Calculated properties

Al5PtTi (space group #123) | HSE06 (remark: without LO-TO splitting) | top optical phonon: 345 cm⁻¹
MgZrZn (space group P4/nmm), +1.2% biaxial strain in the (001) plane | PET-MAD-S 1.6 (machine-learned potential) (remark: doubtful: it relaxed to a cell whose proportions differ from the given one's by over 8%; without LO-TO splitting) | top optical phonon: 254 cm⁻¹
CuIrNi (space group #107), P = 2.5 GPa | HSE06 (remark: without LO-TO splitting) | top optical phonon: 268 cm⁻¹
AgC4InN4 (space group #215), P = 1.5 GPa | r²SCAN (remark: without LO-TO splitting) | top optical phonon: 2298 cm⁻¹
N3Sn2Y (space group #164) | PET-OMat-S (machine-learned potential) (remark: without LO-TO splitting) | top optical phonon: 468 cm⁻¹
Co4GaY (space group #216) | r²SCAN (remark: without LO-TO splitting) | top optical phonon: 287 cm⁻¹
CaSSeSr (space group #160) | PBEsol (remark: without LO-TO splitting) | top optical phonon: 234 cm⁻¹
W2Ta (space group Cmcm) | HSE06 (remark: without LO-TO splitting) | top optical phonon: 216 cm⁻¹
rhombohedral molybdenum diboride, P = 10 GPa | PBEsol (remark: without LO-TO splitting) | top optical phonon: 970 cm⁻¹
FeLuO6Sr2 (space group #225) | HSE06 (remark: not the ground state; without LO-TO splitting) | top optical phonon: 786 cm⁻¹
MgCdZn3O5 (space group Imm2) | SevenNet-l3i5 (machine-learned potential) (remark: without LO-TO splitting) | top optical phonon: 551 cm⁻¹
ordered Ga0.8Al0.2Sb (space group #44) | PBEsol (remark: without LO-TO splitting) | top optical phonon: 314 cm⁻¹
LaO4Y (space group #1), ε_biax = +3% in the (010) plane | r²SCAN (remark: without LO-TO splitting) | top optical phonon: 843 cm⁻¹
Fe6Al3VSi2 (space group Cmmm), +1.6% uniaxial strain along [001], other dimensions held | PET-OMat-S (machine-learned potential) (remark: without LO-TO splitting) | top optical phonon: 373 cm⁻¹
Br2FrK (space group #166), with the lattice vectors of FrKCl2 | PBEsol (remark: without LO-TO splitting) | top optical phonon: 141 cm⁻¹
Br6LiRb2Rh (space group #164) | r²SCAN (remark: without LO-TO splitting) | top optical phonon: 289 cm⁻¹
brownmillerite In2O5Sr2 (space group #46), under uniaxial strain of -0.8% in the [100] direction | r²SCAN (remark: without LO-TO splitting) | top optical phonon: 682 cm⁻¹
ordered Mg0.4Zn0.6O (space group #44) | PBEsol (remark: without LO-TO splitting) | top optical phonon: 574 cm⁻¹
barium disulfide (BaS2) (space group #71) | LDA (remark: without LO-TO splitting) | top optical phonon: 455 cm⁻¹ [experimental value: BaS2 (C2/c): highest zone-centre phonon = 474 cm⁻¹ (nanostructure, Raman)]
BeMg3S2SeTe (space group #8), under uniaxial strain of +0.8% in the [010] direction | PBEsol (remark: without LO-TO splitting) | top optical phonon: 497 cm⁻¹
CdGe2Br6 (space group C2/m) | rVV10 (remark: without LO-TO splitting) | top optical phonon: 178 cm⁻¹
AgClSSr (space group #129), +2.4% axial strain along [001] at fixed cross-section | PBEsol (remark: without LO-TO splitting) | top optical phonon: 266 cm⁻¹
Pb6STe5 (space group P-3m1) | MACE-MPA-0 (machine-learned potential) (remark: without LO-TO splitting) | top optical phonon: 202 cm⁻¹
BInN4Sc2 (space group #6) | r²SCAN (remark: without LO-TO splitting) | top optical phonon: 1124 cm⁻¹